Simulation summary

Crystal  Symmetry  System  Theory  Remark  Highest zone-center phonon frequency [cm⁻¹]  measured
AgAlSiSe4  I-4  -  PET-MAD-S 1.6+D3(BJ) (machine-learned potential)  without LO-TO splitting  422  -
TiCu₄Al  Cmmm, orthorhombic  -  EAM (force field)  without LO-TO splitting  284  -
Hf3Cu  P4/mmm  on the lattice of Hf3Pd  PET-OMat-S (machine-learned potential)  without LO-TO splitting  144  -
orthorhombic ruthenium diboride  -  (100)-plane biaxial strain: -1%  DFT-PBEsol  without LO-TO splitting  841  -
Cu₄Si  I4/m, tetragonal  uniaxial strain ∥ [001]: +0.75%  DFT (r2SCAN)  without LO-TO splitting  280  -
wakefieldite (yttrium orthovanadate)  -  [001]–[100] shear strain: +1.5%  HISS+SOC  without LO-TO splitting  971  unstrained YVO4 (I41/amd): highest zone-centre phonon 891 cm⁻¹ (powder, FT-Raman)
TaVGa2  Amm2  +0.8% biaxial strain in the (001) plane  DFT-PBEsol  without LO-TO splitting  307  -
Ta₂WSi₆  C222, orthorhombic  -  DFT-PBEsol  without LO-TO splitting  428  -
MnCo2Al  Fm-3m  -  CHGNet 0.3.0 (machine-learned potential)  without LO-TO splitting  313  -
Cr2MoVN4  P3m1  +1.6% biaxial strain in the (0001) plane  DFT-PBEsol  without LO-TO splitting  627  -
RuAu₅  Cmmm, orthorhombic  -  PET-OMat-S (machine-learned potential)  without LO-TO splitting  156  -
Ba₂MgP₂  Cmc2₁, orthorhombic  -  DFT (r2SCAN)  without LO-TO splitting  283  -